First-principles data

compound, symmetry, system, expt., functional, remark, result
KCu3O2, R-3m, -, -, PBEsol, without LO-TO splitting, highest zone-center phonon frequency 662 cm⁻¹
Li2AgAuPd2O4, Pmm2, "+2% biaxial strain in the (100) plane, other dimensions held", -, PBE, -, mean distance to the nearest neighbour 2.081 Å; shortest distance from Ag to its first shell of neighbours 2.286 Å; longest distance from Ag to its first shell of neighbours 2.287 Å
ordered CdSe0.5Te0.5, No. 160, (0001) in-plane biaxial strain of +1%, -, PBE, -, calculated band gap 0.2 eV
Al2In4NSb5, No. 156, -, -, SevenNet-0 (machine-learned potential), -, lowest optical phonon at the zone centre (negative if imaginary) -255.4 cm⁻¹
Fe3GeZr2, No. 194, (0001) in-plane biaxial strain of -3.6%, -, r²SCAN, -, volume 14 Å³ per atom
ZrTiN2, P3m1, +1% biaxial strain in the (0001) plane, -, LDA, -, lattice constant a 3.117 Å; lattice constant c 14.96 Å; density 6.613 g/cm³; mean distance to the nearest neighbour 2.173 Å; shortest distance from Zr to its first shell of neighbours 2.235 Å; longest distance from Zr to its first shell of neighbours 2.248 Å
ordered Sc0.6Al0.4N, No. 71, (001) in-plane biaxial strain of +0.5%, -, PBE, -, calculated band gap 0.6 eV
β-Zn2V2O7, C2/m, at 3 GPa, -, PBE, doubtful, hole mass (harmonic mean over directions) 2.253 m_e
CuO2Sn, No. 99, "(001) in-plane biaxial strain of +3%, no out-of-plane cell relaxation", -, rev-vdW-DF2, doubtful, density of states within about 0.2 eV of the Fermi level 0.532 states/eV per atom; mean Fermi velocity 2.722 10⁵ m/s
S3Se3Sn2V, No. 156, -, -, PBE+D3(BJ), -, net magnetic moment 0.1 μB per atom
B3 MgTe, -, -, MgTe (P63mc): volume = 33.00 Å³/atom (diffraction), LDA, -, volume 32 Å³ per atom
O3PbTi, No. 99, -, -, MS2, -, energy relative to the Pm-3m structure -5.31 meV/atom
ordered AlP0.75Sb0.25, No. 160, +2% [0001] uniaxial strain, -, GFN1-xTB (tight binding), -, volume 22 Å³ per atom
GeSi3, P3m1, -1.5% biaxial strain in the (0001) plane, -, Tersoff (force field), -, lowest optical phonon at the zone centre (negative if imaginary) 147.8 cm⁻¹
Ni2Pt, No. 139, -, -, PBE, -, net magnetic moment 0.5 μB per atom
ordered HgS0.75Te0.25, No. 8, -, -, PET-MAD-S 1.6 (machine-learned potential), -, formation energy -0.2 eV per atom
cubic HfO2, -, -, -, r²SCAN, -, mean electron effective mass 0.86 electron masses
VFe2Al, Fm-3m, -1.5% uniaxial strain along [001], -, LDA, -, lowest optical phonon at the zone centre (negative if imaginary) 245.7 cm⁻¹
Ca2O6ReTi, No. 225, -, -, MACE-MPA-0 (machine-learned potential), -, bulk modulus 189 GPa
Si, Ia-3, at 4.5 GPa, Si (Ia-3) at ambient pressure: volume = 18.26 Å³/atom (diffraction), PBEsol, -, volume 17 Å³ per atom
AgAu4CuSn6, No. 156, +0.5% [0001] uniaxial strain, -, PBEsol, -, "density of states within about 0.4 eV of the Fermi level 0.341 states/eV per atom; uniaxial stress, positive in tension 0.667 GPa"
CuAuO2, P-3m1, -, -, MACE-MPA-0 (machine-learned potential), -, elastic constant C11 185.7 GPa; elastic constant C12 118.6 GPa; elastic constant C13 46.31 GPa; elastic constant C33 69.23 GPa; elastic constant C44 -37.02 GPa
Bi, No. 225, -, Bi (R-3m): volume = 35.38 Å³/atom (diffraction), SevenNet-l3i5 (machine-learned potential), -, volume 32 Å³ per atom
Ge3N4, I-43d, -, -, PBE, doubtful: it includes the strain energy of another functional's geometry, energy relative to the P63/m structure 56.51 meV/atom
AsGe2V, -, "ultrathin sheet, both in-plane lattice constants changed by -0.5%", -, PBE, -, work function 4.4 eV
4H diamond (C), No. 194, -, "C (diamond, Fd-3m): electron mass = 0.386 m_e (single crystal, conductivity, time-resolved cyclotron resonance)", PBEsol, -, mean electron effective mass 0.50 electron masses
In2AlSb2As, P3m1, +1.2% biaxial strain in the (0001) plane, -, PET-MAD-S 1.6 (machine-learned potential), without LO-TO splitting, highest zone-center phonon frequency 344 cm⁻¹
ordered BaZr0.5Ti0.5O3, No. 225, -, "BaZr0.5Ti0.5O3 (alloy, Pm-3m): band gap = 3.3 eV (diffuse reflectance)", r²SCAN, -, calculated band gap 2.8 eV
Pt2GeSi, Pmn21, -0.75% uniaxial strain along [010], -, PBEsol, -, "density of states within about 0.2 eV of the Fermi level 0.229 states/eV per atom; energy relative to the unstrained cell 0.407 meV/atom; uniaxial stress, positive in tension -1.131 GPa"
In2Al2N3P, Pmm2, -1.5% uniaxial strain along [100], -, LDA, -, "density of states within about 0.2 eV of the Fermi level 0.092 states/eV per atom; energy relative to the unstrained cell 1.686 meV/atom; uniaxial stress, positive in tension -2.285 GPa"
NbSi2Ti, No. 65, -, -, vdW-DF-cx, doubtful, mean Fermi velocity 4.313 10⁵ m/s
BH4InS, No. 216, -, -, PBE, -, density of states within about 0.2 eV of the Fermi level 0.130 states/eV per atom